We ran PBEsol on θ-Al2O3 (C2/m) (at 1.5 GPa) and found that its mean atomic volume is 9.4 Å³ per atom. As measured, Al2O3 (C2/m) at ambient pressure has a volume of 9.37 Å³/atom (diffraction). When orthorhombic Mg₄YSc₃Ir₂ intermetallic (Amm2) is calculated with MS-B86bl, the mean atomic volume is 22.1 Å³ per atom. When hexagonal Hf₂ZnN (hafnium zinc nitride) (P6₃/mmc) (pressurized to 1.5 GPa) is calculated with PBEsol, the mean atomic volume is 15.1 Å³ per atom. When orthorhombic CsAlSeS (Ama2) (uniaxially strained by +0.5% along [001]) is calculated with MS2, the mean atomic volume is 36.5 Å³ per atom. We ran PET-OMAD-S (machine-learned potential) on orthorhombic Ag₂O₃ (silver oxide) (Fdd2) and found that its mean atomic volume is 12.3 Å³ per atom. Experimentally, it has a volume of 12.36 Å³/atom (diffraction). When tetragonal ScNb₂Si (scandium niobium silicide) (P4/mmm) is calculated with HSE06, the mean atomic volume is 17.3 Å³ per atom. We ran HSE06 on trigonal RbMgSbI₆ (P312) (pressurized to 6 GPa) and found that its mean atomic volume is 35.5 Å³ per atom. We ran r²SCAN on B20 CoSi (P213) and found that its mean atomic volume is 10.5 Å³ per atom. We ran PBEsol on orthorhombic Zn₄Te₃Se (Amm2) and found that its mean atomic volume is 27.9 Å³ per atom. We ran HISS on orthorhombic HgBe₂ZnS₂Se₂ (Cmm2) and found that its mean atomic volume is 19.5 Å³ per atom. We ran HSE06 on hexagonal Mo₃WN₄ (molybdenum tungsten nitride) (P-6m2) (uniaxially strained by +0.8% along [11-20]) and found that its mean atomic volume is 10.0 Å³ per atom. We ran HSE06 on orthorhombic Ga₃In₂As₄Sb (Imm2) and found that its mean atomic volume is 26.3 Å³ per atom. When trigonal WNbC₂ (tungsten niobium carbide) (P31m) is calculated with r2SCAN+SOC, the mean atomic volume is 11.6 Å³ per atom. We ran optB88-vdW on triclinic Al₄Se₃SH₄ (P1) and found that its mean atomic volume is 21.0 Å³ per atom. We ran AM05 on hexagonal BaNi₃Ga₂ intermetallic (P6/mmm) and found that its mean atomic volume is 16.0 Å³ per atom. When rhombohedral VMoC₂ (vanadium molybdenum carbide) (R3m) is calculated with BLYP, the mean atomic volume is 10.2 Å³ per atom.